Simulation summary

crystal, symmetry, method, remark, result, experiment
Li4IrRe3O8F16, Pmm2, r2SCAN+rVV10, the magnetic order is undecided, site magnetic moment (max.) 0.52 Bohr magnetons; volume magnetization μ0M 0.06 T; energy advantage of parallel spin alignment over the best alternative arrangement -1 meV per magnetic atom, -
AcCoSb2, P4/nmm, DFT (r2SCAN), the magnetic order is undecided, site magnetic moment (max.) 1.35 Bohr magnetons; volume magnetization μ0M 0.00 T; magnitude of the spin polarisation of the Fermi-level density of states 0.0 %; energy advantage of parallel spin alignment over the best alternative arrangement -1 meV per magnetic atom, -
intermetallic GdPtPb, P-62m, DFT (r2SCAN), the magnetic order is undecided, site magnetic moment (max.) 7.09 Bohr magnetons; volume magnetization μ0M 0.00 T; magnitude of the spin polarisation of the Fermi-level density of states 0.0 %; energy advantage of parallel spin alignment over the best alternative arrangement -1 meV per magnetic atom, -
Mn2FeTaO6 (manganese iron tantalum oxide), R3, r2SCAN+U, -, site magnetic moment (max.) 4.18 Bohr magnetons; volume magnetization μ0M 0.00 T; energy advantage of parallel spin alignment over the best alternative arrangement -64 meV per magnetic atom, -
intermetallic BaRh2, Imma, DFT (r2SCAN), -, site magnetic moment (max.) 0.69 Bohr magnetons; volume magnetization μ0M 0.23 T; magnitude of the spin polarisation of the Fermi-level density of states 2 %; energy advantage of parallel spin alignment over the best alternative arrangement 11 meV per magnetic atom, -
CrFeP2 (chromium iron phosphide), P63/mmc, DFT (r2SCAN), the magnetic order is undecided, site magnetic moment (max.) 1.80 Bohr magnetons; volume magnetization μ0M 0.38 T; magnitude of the spin polarisation of the Fermi-level density of states 17 %; energy advantage of parallel spin alignment over the best alternative arrangement 2 meV per magnetic atom, -
EuZn2Sb2 (europium zinc antimonide), P-3m1, r2SCAN+rVV10, the magnetic order is undecided, site magnetic moment (max.) 6.88 Bohr magnetons; volume magnetization μ0M 0.63 T; magnitude of the spin polarisation of the Fermi-level density of states 80 %; energy advantage of parallel spin alignment over the best alternative arrangement 1 meV per magnetic atom, "saturation moment per atom = 1.44 μB (trigonal CaAl2Si2-type, single crystal, in a saturating field, 2 K, SQUID magnetometry)"
Heusler Co2MnSi, Fm-3m, DFT (r2SCAN), -, site magnetic moment (max.) 3.08 Bohr magnetons; volume magnetization μ0M 1.34 T; magnitude of the spin polarisation of the Fermi-level density of states 100 %; energy advantage of parallel spin alignment over the best alternative arrangement 182 meV per magnetic atom, "ordered moment = 3.57 μB (Heusler, for Mn), saturation magnetisation = 1.282 T (bulk)"
FeSi2 (iron silicide), P4/mmm, DFT (r2SCAN), the magnetic order is undecided, site magnetic moment (max.) 0.18 Bohr magnetons; volume magnetization μ0M 0.05 T; magnitude of the spin polarisation of the Fermi-level density of states 73 %; energy advantage of parallel spin alignment over the best alternative arrangement 0.0 meV per magnetic atom, -
BaLaCuO4 (barium lanthanum copper oxide), I4mm, DFT (PBEsol), -, site magnetic moment (max.) 0.36 Bohr magnetons; volume magnetization μ0M 0.00 T; magnitude of the spin polarisation of the Fermi-level density of states 0.0 %; energy advantage of parallel spin alignment over the best alternative arrangement -20 meV per magnetic atom, -
intermetallic Sm4Mg3Co2, P2/m, DFT (r2SCAN), 4f moments left out; the magnetic order is undecided, site magnetic moment (max.) 1.29 Bohr magnetons; volume magnetization μ0M 0.00 T; magnitude of the spin polarisation of the Fermi-level density of states 0.0 %; energy advantage of parallel spin alignment over the best alternative arrangement -3 meV per magnetic atom, -
intermetallic Lu3Pd, Pnma, DFT (r2SCAN), -, site magnetic moment (max.) 0.05 Bohr magnetons; volume magnetization μ0M 0.06 T; magnitude of the spin polarisation of the Fermi-level density of states 3 %; energy advantage of parallel spin alignment over the best alternative arrangement 4 meV per magnetic atom, -
ScMg2, P-3m1, DFT (r2SCAN), the magnetic order is undecided, site magnetic moment (max.) 0.35 Bohr magnetons; volume magnetization μ0M 0.09 T; magnitude of the spin polarisation of the Fermi-level density of states 7 %; energy advantage of parallel spin alignment over the best alternative arrangement 2 meV per magnetic atom, -
ThUSb2 (thorium uranium antimonide), P4/mmm, DFT (r2SCAN), -, site magnetic moment (max.) 2.73 Bohr magnetons; volume magnetization μ0M 0.00 T; magnitude of the spin polarisation of the Fermi-level density of states 0.0 %; energy advantage of parallel spin alignment over the best alternative arrangement -5 meV per magnetic atom, "U0.5Th0.5Sb (alloy, Fm-3m): ordered moment = 1 μB (for U, ferromagnetic state; magnetization gives higher value, neutron diffraction)"
rhombohedral EuMo6S8, -, DFT (r2SCAN), the magnetic order is undecided, site magnetic moment (max.) 6.64 Bohr magnetons; volume magnetization μ0M 0.25 T; magnitude of the spin polarisation of the Fermi-level density of states 34 %; energy advantage of parallel spin alignment over the best alternative arrangement 3 meV per magnetic atom, -
Sc3Si2 (scandium silicide), P4/mbm, DFT (r2SCAN), the magnetic order is undecided, site magnetic moment (max.) 0.14 Bohr magnetons; volume magnetization μ0M 0.07 T; magnitude of the spin polarisation of the Fermi-level density of states 9 %; energy advantage of parallel spin alignment over the best alternative arrangement 2 meV per magnetic atom, -
AgCdCr2O8 (silver cadmium chromium oxide), C2/m, r2SCAN+U, -, site magnetic moment (max.) 0.44 Bohr magnetons; volume magnetization μ0M 0.00 T; energy advantage of parallel spin alignment over the best alternative arrangement -6 meV per magnetic atom, -
intermetallic Sc3Co2In4, P-6, DFT (r2SCAN), the magnetic order is undecided, site magnetic moment (max.) 1.09 Bohr magnetons; volume magnetization μ0M 0.04 T; magnitude of the spin polarisation of the Fermi-level density of states 35 %; energy advantage of parallel spin alignment over the best alternative arrangement -15 meV per magnetic atom, -
GdIO, Pmmn, r2SCAN+rVV10, -, site magnetic moment (max.) 6.85 Bohr magnetons; volume magnetization μ0M 0.00 T; energy advantage of parallel spin alignment over the best alternative arrangement -5 meV per magnetic atom, -
B2CGdRh2, I4/mmm, DFT (r2SCAN), the magnetic order is undecided, site magnetic moment (max.) 6.97 Bohr magnetons; volume magnetization μ0M 1.10 T; magnitude of the spin polarisation of the Fermi-level density of states 2 %; energy advantage of parallel spin alignment over the best alternative arrangement 2 meV per magnetic atom, -
PrCo4B4 (praseodymium cobalt boride), P42/n, DFT (r2SCAN), 4f moments left out; the magnetic order is undecided, site magnetic moment (max.) 0.22 Bohr magnetons; volume magnetization μ0M 0.00 T; magnitude of the spin polarisation of the Fermi-level density of states 0.0 %; energy advantage of parallel spin alignment over the best alternative arrangement 0.0 meV per magnetic atom, -
FeCrF4 (iron chromium fluoride), C2/m, DFT (r2SCAN), -, site magnetic moment (max.) 3.39 Bohr magnetons; volume magnetization μ0M 0.00 T; energy advantage of parallel spin alignment over the best alternative arrangement -36 meV per magnetic atom, -
intermetallic FeCoGa2, I4/mmm, DFT (r2SCAN), -, site magnetic moment (max.) 2.28 Bohr magnetons; volume magnetization μ0M 0.00 T; magnitude of the spin polarisation of the Fermi-level density of states 0.0 %, -
Np2Ni3As4 (neptunium nickel arsenide), Pm, DFT (r2SCAN), -, site magnetic moment (max.) 3.68 Bohr magnetons; volume magnetization μ0M 0.01 T; magnitude of the spin polarisation of the Fermi-level density of states 15 %; energy advantage of parallel spin alignment over the best alternative arrangement -21 meV per magnetic atom, -
ScZrV2Si2 (scandium zirconium vanadium silicide), P4mm, DFT (r2SCAN), the magnetic order is undecided, site magnetic moment (max.) 0.65 Bohr magnetons; volume magnetization μ0M 0.00 T; magnitude of the spin polarisation of the Fermi-level density of states 0.0 %; energy advantage of parallel spin alignment over the best alternative arrangement -4 meV per magnetic atom, -
intermetallic ZrV2Ga4, I4/mmm, DFT (r2SCAN), -, site magnetic moment (max.) 1.43 Bohr magnetons; volume magnetization μ0M 0.00 T; magnitude of the spin polarisation of the Fermi-level density of states 0.0 %; energy advantage of parallel spin alignment over the best alternative arrangement -106 meV per magnetic atom, -
Cr2BeB2 (chromium beryllium boride), P4/mbm, DFT (PBE), -, site magnetic moment (max.) 0.67 Bohr magnetons; volume magnetization μ0M 0.43 T; magnitude of the spin polarisation of the Fermi-level density of states 38 %; energy advantage of parallel spin alignment over the best alternative arrangement 16 meV per magnetic atom, -
Cl2S2W, C2/m, r2SCAN+rVV10, -, site magnetic moment (max.) 0.66 Bohr magnetons; volume magnetization μ0M 0.00 T; energy advantage of parallel spin alignment over the best alternative arrangement -13 meV per magnetic atom, -
Cr3GaB4 (chromium gallium boride), Pmmm, DFT (r2SCAN), the magnetic order is undecided, site magnetic moment (max.) 1.60 Bohr magnetons; volume magnetization μ0M 0.00 T; magnitude of the spin polarisation of the Fermi-level density of states 0.0 %; energy advantage of parallel spin alignment over the best alternative arrangement -3 meV per magnetic atom, -
U2RhC2 (uranium rhodium carbide), I4/mmm, DFT (r2SCAN), -, site magnetic moment (max.) 1.18 Bohr magnetons; volume magnetization μ0M 0.41 T; magnitude of the spin polarisation of the Fermi-level density of states 73 %; energy advantage of parallel spin alignment over the best alternative arrangement 22 meV per magnetic atom, -
Sm3Sc3Pd2Au, P-62m, DFT (r2SCAN), 4f moments left out, site magnetic moment (max.) 0.15 Bohr magnetons; volume magnetization μ0M 0.08 T; magnitude of the spin polarisation of the Fermi-level density of states 1 %; energy advantage of parallel spin alignment over the best alternative arrangement 10 meV per magnetic atom, -
UV2Si2C, P4/mmm, DFT (r2SCAN), -, site magnetic moment (max.) 1.86 Bohr magnetons; volume magnetization μ0M 0.00 T; magnitude of the spin polarisation of the Fermi-level density of states 0.0 %; energy advantage of parallel spin alignment over the best alternative arrangement -51 meV per magnetic atom, -